According to DFT (LDA), Sn2SSe [Pmn21] (at 4 GPa) has a frequency of the lowest Γ-point optical mode (negative values denote imaginary frequencies) of 39.28 cm^-1.

Experiment gives RbAuBr4 (P21/c) a formation enthalpy of -497.5 kJ/mol, or -0.8594 eV/atom (isoperibol solution calorimetry). According to WC, RbAuBr₄ [P2₁/c, #14] (remark: doubtful: it includes the strain energy of another functional's geometry) has a ΔEf of -0.87 eV/atom.

At the SevenNet-l3i5 (machine-learned potential) level, Ir₂Ni₆GeSi₇ [Pm, #6] shows a ΔEf of -0.53 eV/atom.

At the DFT-PBEsol level, ordered RuGe₀.₂₅Si₀.₇₅ [Pm, #6] shows an average volume per atom of 13.6 Å³ per atom.

At the rev-vdW-DF2 level, BiMnSe3 [C2/m] shows a maximum site-projected spin moment of 2.792 μ_B.

According to DFT-r2SCAN, Pb₂HfTiO₆ [Imm2, #44] has an average volume per atom of 13.3 Å³ per atom.

At the TPSS level, RuCuTi₂ [P4/mmm, #123] shows a near-Fermi-level density of states (DOS, window half-width ≈ 0.2 eV) of 0.950 states/eV per atom and an average Fermi velocity of 2.710 10⁵ m/s.

According to PBE+D3(BJ), ordered Cs₀.₅Na₀.₅F [R-3m, #166] has a ΔEf of -2.65 eV/atom.

According to DFT-PBE, PdNiSi₂ [P4mm, #99] (3 GPa) has a theoretical energy gap of 0.00 eV.

At the DFT-r2SCAN level, LiZnC₁₂ [P6/mmm, #191] ((11-20) biaxial strain, ε = -0.8%) shows a near-Fermi-level density of states (DOS, window half-width ≈ 0.4 eV) of 0.127 states/eV per atom.

At the MACE-MPA-0 (machine-learned potential) level, Ir₃NiSi₄ [R3, #146] shows a ΔEf of -0.56 eV/atom.

According to PET-OMat-S (machine-learned potential), ordered W₀.₅Mo₀.₅Ru₃ [P-6m2, #187] (remark: without LO-TO splitting) has a highest phonon wavenumber at q = 0 (without LO–TO splitting) of 215 cm^-1.

At the MACE-MPA-0 (machine-learned potential) level, BaZnOS [Cmcm] (-2% uniaxial strain along [100]) shows a strain energy per atom of 2.283 meV/atom and a uniaxial tensile stress (negative in compression) of -1.789 GPa.

At the PET-OMat-S (machine-learned potential) level, CdZnW2O8 [P2] (-3% biaxial strain in the (010) plane) shows a strain energy per atom of 14.96 meV/atom and a mean in-plane stress (negative in compression) of -6.453 GPa.

At the DFT-r2SCAN level, Ta₂Mo₂TiC₅ [I4/mmm, #139] shows an average volume per atom of 10.7 Å³ per atom.

According to DFT-PBEsol, Hf4CP3 [Pmmm] has a near-Fermi-level density of states (DOS, window half-width ≈ 0.2 eV) of 0.371 states/eV per atom.